DFT results

Formula & Symmetry & System & Functional & Remark & Result & measured \\
\hline
Hf2GaN & R3m, rhombohedral & P = 7.5 GPa & DFT-PBEsol & - & mean atomic volume 14.6 Å³ per atom & - \\
CsZnAs & P6_3/mmc, hexagonal & - & MS2 & - & hole effective mass (harmonic mean over directions) 0.109 m_0 & - \\
RbTlS & P3m1, trigonal & - & DFT (LDA) & - & mean atomic volume 31.0 Å³ per atom & - \\
zinc-blende SiGe & F-43m & +1.2% biaxial strain in the (110) plane & Tersoff (force field) & - & lowest zone-centre optic mode frequency (negative when imaginary) 432.6 cm⁻¹ & - \\
Pt2Zn5Au & I4/mmm, tetragonal & - & DFT-PBEsol & - & density of states N(E) averaged over approximately EF ± 0.4 eV 0.273 states/eV per atom; Voigt–Reuss–Hill shear modulus 39.72 GPa; Hill Young's modulus EH 109.3 GPa; maximum phonon frequency at Γ (simulation cell) 195.0 cm⁻¹; ΔE_mix vs. P4/mmm PtAu3 and P4/mmm PtZn3 -140.6 meV per atom; Poisson's ratio from the Hill-averaged bulk and shear moduli 0.376 & - \\
BaSrCa2O2S2 & P3m1, trigonal & - & DFT (LDA) & - & E_form -2.54 eV/atom & - \\
GaAl3P3Sb & Amm2, orthorhombic & - & N12-SX & - & calculated minimum direct band gap 1.263 eV & - \\
LaPt3Al2 & P6/mmm & - & PET-OMat-S (machine-learned potential) & - & mean atomic volume 18.5 Å³ per atom & - \\
NbNi3 & Pm-3m, cubic & - & DFT-PBEsol & without LO-TO splitting & highest Γ-point phonon frequency 246 cm⁻¹ & - \\
Au2AgZn & P4/mmm, tetragonal & P = 3 GPa & BLYP & doubtful: the pseudopotential, basis or grid may have caused an error; without LO-TO splitting & highest Γ-point phonon frequency 147 cm⁻¹ & - \\
Pt3IrSi2 & Cm, monoclinic & - & PET-OMat-S (machine-learned potential) & - & E_form -0.72 eV/atom & - \\
AgAlTe2 & Pmn21 & -1.6% biaxial strain in the (100) plane & PET-OMat-S (machine-learned potential) & - & mean atomic volume 31.4 Å³ per atom & unstrained AgAlTe2 (I-42d): volume 29.31 Å³/atom (diffraction) \\
TaMnIrAl & F-43m, cubic & - & optPBE-vdW & - & speed of sound (longitudinal, polycrystalline) 5.455 km/s; speed of sound (shear waves, polycrystal) 3.011 km/s; Debye temperature (elastic) 410.7 K & - \\
LaCr2SiGeC & P4mm, tetragonal & - & DFT-HSE06 & - & calculated band-gap energy 0.00 eV & - \\
Pb2CdS3 & Immm, orthorhombic & ε_biax = +3% in the (001) plane & DFT-r2SCAN & - & lowest zone-centre optic mode frequency (negative when imaginary) -80.44 cm⁻¹; ⟨ε∞⟩ 11.33; orientationally averaged refractive index in the long-wavelength limit 3.365 & - \\
Li6Ag2B & Fm-3m & - & DFT-r2SCAN & - & E_form 0.23 eV/atom & - \\
NbRhPb & F-43m, cubic & - & DFT-PBEsol & - & K0 161 GPa & - \\
Cd5HgSe4Te2 & P3m1, trigonal & - & r2SCAN-L & - & mean atomic volume 31.5 Å³ per atom & - \\
Ga3Al2As4Sb & R3m, rhombohedral & - & DFT-r2SCAN & - & lowest zone-centre optic mode frequency (negative when imaginary) 40.89 cm⁻¹ & - \\
AuGeAs & P3m1 & - & DFT-r2SCAN & - & density ρ 9.955 g/cm3; mean NN distance 2.636 Å; cell length a 3.750 Å; lattice constant c 4.718 Å; Ge-site bond length averaged over the 6 nearest neighbours 2.649 Å & - \\
anti-rutile Ti2N & - & - & DFT-r2SCAN & - & K0 215 GPa & - \\
HfCl4 & I4_1/amd, tetragonal & - & r2SCAN+SOC & - & E_form -1.98 eV/atom & HfCl4 (P2/c): formation enthalpy -237 kcal/mol (298 K) \\
HfZr3O8 & Pmm2, orthorhombic & - & DFT-r2SCAN & - & mean atomic volume 21.0 Å³ per atom & - \\
ZnTe & - & under uniaxial strain of -1.2% in the [001] direction & DFT (LDA) & - & mean atomic volume 26.6 Å³ per atom & unstrained ZnTe (F-43m): volume 28.08 Å³/atom (diffraction) \\
LaIn2Al & P4/mmm, tetragonal & - & DFT-HSE06 & - & mean atomic volume 25.3 Å³ per atom & - \\
Ni2B & I4/mcm, tetragonal & ε_biax = -2% in the (001) plane & PET-MAD-S 1.6 (machine-learned potential) & - & lowest zone-centre optic mode frequency (negative when imaginary) 97.61 cm⁻¹ & - \\
Y4PSbBi2 & P2/m, monoclinic & - & MN15-L & - & density of states N(E) averaged over approximately EF ± 0.4 eV 0.188 states/eV per atom & - \\
ZrSn3S3Se5 & P3m1, trigonal & - & rVV10 & - & calculated minimum direct band gap 0.789 eV & - \\
La2YLuO6 & P-6m2, hexagonal & - & DFT (LDA) & doubtful: it includes the strain energy of another functional's geometry & ΔE_mix vs. P-6m2 LaYO3 and P-6m2 LaLuO3 2.012 meV per atom & - \\
NaZnAsO4 & I-4 & +2% uniaxial strain along [100] & DFT-r2SCAN & without LO-TO splitting & highest Γ-point phonon frequency 836 cm⁻¹ & - \\
Ti2TaMoNb2C6 & C2, monoclinic & - & DFT-PBEsol & - & lowest zone-centre optic mode frequency (negative when imaginary) 109.8 cm⁻¹ & - \\
Cr2GaC & R3m, rhombohedral & - & OFR2 & - & E_form -0.13 eV/atom & - \\